SnGeSSe<sub>3</sub> (P3m1) by DFT-HSE06 => calculated energy gap 0.65 eV
WMoSe4, sheet, -2% biaxial strain in its plane by PW91 => calculated energy gap 1.45 eV
WMoN (I41md), +2% uniaxial strain along [110], other dimensions held by DFT-PBE => calculated energy gap 0.00 eV
Zr2Br3Cl5 (P1), -1% biaxial strain in the (001) plane by DFT-r2SCAN => calculated energy gap 3.46 eV
SnMgS<sub>2</sub> (P4mm), at 4 GPa by DFT-PBEsol => calculated energy gap 0.00 eV
B2NP (R3m) by HSE06@PBE => calculated energy gap 1.15 eV
B2 RuAl, +3% biaxial strain in the (001) plane by DFT-r2SCAN => calculated energy gap 0.00 eV; vs expt.: unstrained RuAl (Pm-3m): band gap = 0 eV (metallic, no gap)
Sb4SeTe5, sheet by PBE0@PBE => calculated energy gap 1.49 eV
Ag<sub>5</sub>Pb<sub>2</sub>O<sub>6</sub> (P-31m) by WC => calculated energy gap 0.00 eV; vs expt.: band gap = 0 eV (a metal, no gap)
InAl2P2As (P3m1), +3.38% shear strain between [1-100] and [11-20] by HSEsol => calculated energy gap 1.15 eV
MgCdSSe (P3m1), -0.8% biaxial strain in the (10-10) plane by DFT-PBE => calculated energy gap 1.38 eV
CoTiNi<sub>2</sub>Ge<sub>4</sub> (Pm) by DFT-PBE => calculated energy gap 0.00 eV
Ga (Cmce), -1.6% uniaxial strain along [010] by DFT-PBEsol => calculated energy gap 0.00 eV; vs expt.: unstrained Ga (Cmce): band gap = 0 eV (a metal, no gap)
Mg4As2S (P4/mmm) by optB88-vdW => calculated energy gap 0.00 eV
ScBi<sub>2</sub>GaO<sub>6</sub> (R3) by LAK => calculated energy gap 3.62 eV
Ca<sub>2</sub>IrO<sub>4</sub> (Cmce) by DFT-r2SCAN => calculated energy gap 0.00 eV
SiGe (P3m1), +2% biaxial strain in the (0001) plane by GW (G0W0@PBE) => calculated energy gap 0.63 eV; vs expt.: Si0.5Ge0.5 (alloy, amorphous): optical gap = 1.45 eV (film, hydrogenated a-Si,Ge:H, about 50 at.% Ge, glow discharge, Tauc plot)
ordered Ge<sub>0.25</sub>Si<sub>0.75</sub>O<sub>2</sub> (C2/m), -1% biaxial strain in the (100) plane by WC => calculated energy gap 3.89 eV
PbGeCO<sub>6</sub> (P2) by DFT-HSE06 => calculated energy gap 2.46 eV
chalcopyrite AgGaTe<sub>2</sub> by HSE06@PBE => calculated energy gap 1.08 eV; vs expt.: band gap = 1.32 eV (chalcopyrite, direct)
Al3B5N8 (Cm), +2% uniaxial strain along [100], other dimensions held by HSE06@PBE => calculated energy gap 4.71 eV
Li<sub>2</sub>NiH<sub>4</sub> (I4/mmm) by GW (G0W0@PBE) => calculated energy gap 1.39 eV
AgCuAl<sub>2</sub>Se<sub>4</sub> (I-4) by DFT-HSE06 => calculated energy gap 2.19 eV
Zr<sub>3</sub>Si<sub>3</sub>N<sub>8</sub> (P-6), on the lattice of Ge3Si3N8 by optB88-vdW => calculated energy gap 1.23 eV
ZnSiN<sub>2</sub> (P3m1) by DFT-PBEsol => calculated energy gap 0.72 eV
Mg<sub>2</sub>Cd<sub>4</sub>S<sub>5</sub>Se (P3m1) by HSE06@PBE => calculated energy gap 2.34 eV
Al<sub>6</sub>N<sub>5</sub>P (Cm) by DFT-PBE => calculated energy gap 0.67 eV
WO3 (Pm-3m), -0.75% biaxial strain in the (001) plane by GW (G0W0@PBEsol) => calculated energy gap 1.10 eV; vs expt.: unstrained WO3 (phase not stated): band gap = 2.7 eV (indirect, approximate)
Rb<sub>2</sub>LiBiCl<sub>6</sub> (P4/mmm), on the lattice of Cs2LiBiCl6 by HSE06@PBE => calculated energy gap 2.08 eV
MgZnHgTe<sub>3</sub> (Imm2), +2% biaxial strain in the (001) plane by DFT-r2SCAN => calculated energy gap 1.09 eV
GeTe, two-dimensional structure by DFT-PBEsol => calculated energy gap 0.60 eV
CaH<sub>4</sub>ZnO<sub>4</sub>, two-dimensional structure, -1% biaxial strain in its plane by WC => calculated energy gap 2.94 eV